Calculated properties

Calculations on ferroelectric orthorhombic zirconia (biaxially strained by -1% in the (001) plane) with r2SCAN meta-GGA yield a calculated smallest direct gap of 4.445 eV. In experiments on unstrained ZrO2 (monoclinic, P21/c), the smallest direct gap is 5.3 eV (electron energy loss spectroscopy).

Calculations on bismuth oxyfluoride (R-3m) (biaxially strained by -1.2% in the (0001) plane) with GW (G0W0@PBE) yield a calculated smallest direct gap of 4.221 eV. Experimentally, unstrained BiOF (P4/nmm) has a band gap of 3.6 eV (approximate value).